Simulation summary

Task: estimate the WC result for cubic Cu3Nb (space group #221) (remark: without LO-TO splitting).
Answer: highest phonon wavenumber at q = 0 (without LO–TO splitting) 205 cm^-1

Task: estimate the MACE-MPA-0 (machine-learned potential) result for Pd2InAl (space group P4/mmm) (remark: without LO-TO splitting).
Answer: highest phonon wavenumber at q = 0 (without LO–TO splitting) 262 cm^-1

Q: What does PBEsol give for tetragonal Pt2Ru4NbTa (space group #139) (remark: without LO-TO splitting)?
A: The highest phonon wavenumber at q = 0 (without LO–TO splitting) is 246 cm^-1.

Q: What does LDA give for NbAs (space group I41md) (remark: without LO-TO splitting)?
A: The highest phonon wavenumber at q = 0 (without LO–TO splitting) is 276 cm^-1.
As measured, NbAs (I41md) has a highest zone-centre phonon of 268 cm⁻¹ (at room temperature, by Raman spectroscopy, on a single crystal).